First-principles data

crystal & symmetry & system & lab value & theory & volume [Å³ per atom] \\
\hline
monoclinic LiGeTaO5 & C2/c, #15 & -1.2% strain applied along the [010] axis & unstrained LiGeTaO5 (C2/c): volume = 12.59 Å³/atom (diffraction) & GGA-PBEsol & 13 \\
Au4VO4 & I-42m & - & - & LDA & 15 \\
rhombohedral VTiC2 & R-3m, #166 & - & - & LAK & 10 \\
trigonal Zn2CaSb2 & P-3m1, #164 & - & volume = 25.50 Å³/atom (diffraction) & GGA-PBE & 26 \\